Simulation summary

MnRuO4 (space group I41md) by r²SCAN+U => average volume per atom 10.0 A^3/atom
rubidium cadmium indium oxide RbCd3InO5 (space group P2/m) by r2SCAN => bulk modulus 120 GPa
MgTaO3F (space group Amm2) by HSE06 => calculated minimum direct band gap 4.82 eV
SrCuSF (space group P4/nmm) by r2SCAN => average volume per atom 16.8 A^3/atom; vs experiment: volume 16.94 Å³/atom (diffraction)
CoO(OH) (space group Cm) by r²SCAN+U => shear modulus μ 128 GPa, E 314 GPa
double perovskite LiLa2ReO6 by r2SCAN => current spin polarization along the optimal direction 0.0 %, largest altermagnetic band splitting 0.00 eV, average altermagnetic (AM) splitting of opposite-spin bands 0.000 eV, energy by which the lowest altermagnetic ordering is favored over its best non-AM competitor -10.2 meV per magnetic atom
iridium phosphide Ir2P (space group Fm-3m) by PBE => volumetric mass density 15.83 g/cm3, energy relative to the most stable decomposition products -27 meV per atom, cohesive energy per atom 6.45 eV per atom, DOS at the Fermi level 0.29 per eV per atom; vs experiment: density 16.163 g/cm³ (x-ray)
KTcO(PO4) (space group P4122) by r2SCAN => ΔE_f -2.17 eV per atom
magnesium palladium oxide Mg2PdO4 (space group Imma) by HSE06 => calculated minimum direct band gap 2.53 eV
SrMn6O12F (space group P1) by r2SCAN => ΔE_f -2.17 eV per atom
lithium iron germanide Li3Fe6Ge4 (space group P6/mmm) by r2SCAN => average volume per atom 14.6 A^3/atom
thallium zirconium nitride TlZr2N2 (space group I4/mmm) by r²SCAN+rVV10 => ΔE_f -1.23 eV per atom
Co3Ti3SbTe3 (space group R3m) by HSE06 => calculated band gap E_g 0.60 eV
BiSeI (space group Pnma) by r²SCAN+D3 => ΔE_f -0.49 eV per atom; vs experiment: formation enthalpy -27.2 kcal/mol (vapour pressure measurement)
copper indium titanium sulfide Cu2In2TiS4 (space group P42/mcm) by r²SCAN+rVV10 => ΔE_f -0.72 eV per atom
Na4SrSI4 (space group P4/nmm) by HSE06 => calculated minimum direct band gap 3.95 eV
chromium fluoride CrF2 (space group P21/c) by HSE06+D3 => ΔE_f -2.82 eV per atom; vs experiment: formation enthalpy -757 kJ/mol (298 K)
BaSF (space group C2/m) by r²SCAN+rVV10 => shear modulus μ 25 GPa, E 64 GPa
FeSi2O5(OH) (space group P-1) by r²SCAN+U => volumetric mass density 3.03 g/cm3, energy relative to the most stable decomposition products 21 meV per atom; vs experiment: FeSi2O5(OH) (ferripyrophyllite, C2/m): density 2.99 g/cm³ (measured specific gravity)
thallium lutetium tantalum oxide TlLuTa2O8 (space group P2) by r2SCAN => volumetric mass density 9.53 g/cm3, energy relative to the most stable decomposition products 6 meV per atom, cohesive energy per atom 6.59 eV per atom
K2Y2FeO5 (space group P1) by r²SCAN+U => magnetic moment 0.00 μB per atom
Be3Al2Si6O18 (space group P6/mcc) by r2SCAN => volumetric mass density 2.63 g/cm3, energy relative to the most stable decomposition products -5 meV per atom, cohesive energy per atom 6.44 eV per atom; vs experiment: density 2.66 g/cm³ (beryl, synthetic emerald)
BaFeAs2 (space group Imm2) by r2SCAN => average volume per atom 24.5 A^3/atom
SrSO4 (space group P6222) by PBEsol, Reuss's bound at 300 K => PBEsol-calculated K_Reuss at 300 K 51 GPa; vs experiment: SrSO4 (celestite, Pnma): bulk modulus 82.5 GPa (isotropic polycrystal average)
Lu2AsO2 (space group Ibam) by r2SCAN => average volume per atom 17.6 A^3/atom
HAsO3 (space group P42nm) by r²SCAN+rVV10 => ΔE_f -1.13 eV per atom
TlUO3 (space group Pm-3m) by HSE06 => magnetic moment 0.00 μB per atom
tantalum cobalt arsenide Ta4CoAs (space group I422), (112) surface, nonmagnetic calculation by r2SCAN => surface energy per unit area 2.59 J/m2
cesium lead arsenide CsPbAs (space group P63mc) by r²SCAN+rVV10 => volumetric mass density 6.19 g/cm3, energy relative to the most stable decomposition products 20 meV per atom, cohesive energy per atom 2.79 eV per atom
thallium gold tantalum telluride Tl2AuTaTe4 (space group I-42m) by r²SCAN+rVV10 => volumetric mass density 8.67 g/cm3, cohesive energy per atom 3.63 eV per atom
manganese copper antimonide Mn2CuSb2 (space group P-6m2) by r²SCAN+rVV10 => ΔE_f -0.05 eV per atom
Co3GeSi2 (space group P212121) by r2SCAN => ΔE_f -0.30 eV per atom